Calculated properties

r2SCAN meta-GGA run on Ca2AuN (Cmcm) finished: D_calc = 6.111 g/cm³, average nearest-neighbour interatomic distance = 2.522 Å, lattice parameter a = 3.548 Å, lattice parameter b = 18.12 Å, cell length c = 4.923 Å, Au–neighbour distance averaged over the 2 closest atoms = 2.867 Å [measured: a = 3.581, b = 18.064, c = 4.919 Å (diffraction, on the paper's own axes)]
r2SCAN+D3(BJ) run on NbS2 (P63/mmc) finished: D_calc = 4.549 g/cm³, average nearest-neighbour interatomic distance = 2.472 Å, lattice parameter a = 3.351 Å, cell length c = 23.57 Å, Nb–neighbour distance averaged over the 6 closest atoms = 2.472 Å [measured: NbS2 (rhombohedral, R3m): density = 4.4 g/cm³ (298 K)]
r2SCAN meta-GGA run on BaSrPb4 (P21/m), 2/2 superlattice finished: D_calc = 7.983 g/cm³, average nearest-neighbour interatomic distance = 3.205 Å, lattice parameter a = 5.369 Å, lattice parameter b = 4.909 Å, cell length c = 16.63 Å, β angle of the conventional unit cell = 90.92 deg
r2SCAN meta-GGA run on BaSrAu3Al4As (P-4m2), 2/2 superlattice finished: D_calc = 7.527 g/cm³, average nearest-neighbour interatomic distance = 2.781 Å, lattice parameter a = 4.596 Å, cell length c = 20.86 Å, Ba–neighbour distance averaged over the 18 closest atoms = 3.565 Å, Sr–neighbour distance averaged over the 18 closest atoms = 3.507 Å
r2SCAN meta-GGA run on clausthalite (PbSe) finished: D_calc = 8.059 g/cm³, average nearest-neighbour interatomic distance = 3.089 Å, lattice parameter a = 6.179 Å, Se–neighbour distance averaged over the 6 closest atoms = 3.089 Å [measured: density = 8.1 g/cm³ (clausthalite, 288 K), a = 6.13 Å (cubic)]
r2SCAN meta-GGA run on Ag2SnAsS4 (P1) finished: D_calc = 5.279 g/cm³, average nearest-neighbour interatomic distance = 2.428 Å, lattice parameter a = 4.036 Å, lattice parameter b = 6.525 Å, cell length c = 6.730 Å, S–neighbour distance averaged over the 6 closest atoms = 2.799 Å
HSE06 hybrid DFT run on MgZnC2N4 (R-3m), 1 + 1 superlattice finished: D_calc = 3.248 g/cm³, average nearest-neighbour interatomic distance = 1.465 Å, lattice parameter a = 3.270 Å, cell length c = 28.11 Å, Mg–neighbour distance averaged over the 6 closest atoms = 2.198 Å, Zn–neighbour distance averaged over the 6 closest atoms = 2.193 Å
r2SCAN meta-GGA run on Mg2Pt2AlGa (P-3m1), 2/2 superlattice finished: D_calc = 9.262 g/cm³, average nearest-neighbour interatomic distance = 2.649 Å, lattice parameter a = 4.390 Å, cell length c = 11.51 Å, Ga–neighbour distance averaged over the 3 closest atoms = 2.535 Å, Al–neighbour distance averaged over the 3 closest atoms = 2.536 Å
r2SCAN meta-GGA run on Zr4Co4NiPd (Pmmm), 1/1 superlattice finished: D_calc = 8.248 g/cm³, average nearest-neighbour interatomic distance = 2.412 Å, lattice parameter a = 4.072 Å, lattice parameter b = 5.135 Å, cell length c = 7.374 Å, Ni–neighbour distance averaged over the 4 closest atoms = 2.495 Å
r2SCAN meta-GGA run on RuIrNi4Al2C (P4/mmm), 2/2 superlattice finished: D_calc = 9.422 g/cm³, average nearest-neighbour interatomic distance = 2.182 Å, lattice parameter a = 3.733 Å, cell length c = 15.03 Å, average distance between each Ir atom and its closest neighbour = 1.996 Å, average distance between each Ru atom and its closest neighbour = 1.907 Å
GGA-PBEsol run on WCo5 (Cmmm) finished: D_calc = 12.14 g/cm³, average nearest-neighbour interatomic distance = 2.448 Å, lattice parameter a = 3.529 Å, lattice parameter b = 10.51 Å, cell length c = 3.528 Å, Co–neighbour distance averaged over the 12 closest atoms = 2.486 Å
r2SCAN meta-GGA run on ScCu2Ag2Sn (Imm2), 1 + 1 superlattice finished: D_calc = 8.198 g/cm³, average nearest-neighbour interatomic distance = 2.675 Å, lattice parameter a = 5.188 Å, lattice parameter b = 5.583 Å, cell length c = 7.084 Å, Cu–neighbour distance averaged over the 6 closest atoms = 2.599 Å
HSE06 hybrid DFT run on Cs2PtH2 (I4/mmm) finished: D_calc = 5.682 g/cm³, average nearest-neighbour interatomic distance = 2.278 Å, lattice parameter a = 4.505 Å, cell length c = 13.33 Å, Cs–neighbour distance averaged over the 5 closest atoms = 3.189 Å
r2SCAN meta-GGA run on WRu3Al2 (Cmmm) finished: D_calc = 10.78 g/cm³, average nearest-neighbour interatomic distance = 2.610 Å, lattice parameter a = 4.297 Å, lattice parameter b = 12.75 Å, cell length c = 3.043 Å, W–neighbour distance averaged over the 8 closest atoms = 2.617 Å
r2SCAN meta-GGA run on MgCdTe2 (Pmmn), 2 + 2 superlattice finished: D_calc = 5.956 g/cm³, average nearest-neighbour interatomic distance = 2.984 Å, lattice parameter a = 4.264 Å, lattice parameter b = 6.004 Å, cell length c = 8.536 Å, Cd–neighbour distance averaged over the 6 closest atoms = 3.035 Å
r2SCAN meta-GGA run on CdNiSn2N4 (P2221), 2/2 superlattice finished: D_calc = 6.677 g/cm³, average nearest-neighbour interatomic distance = 2.080 Å, lattice parameter a = 4.864 Å, lattice parameter b = 9.543 Å, cell length c = 4.977 Å, Ni–neighbour distance averaged over the 4 closest atoms = 2.055 Å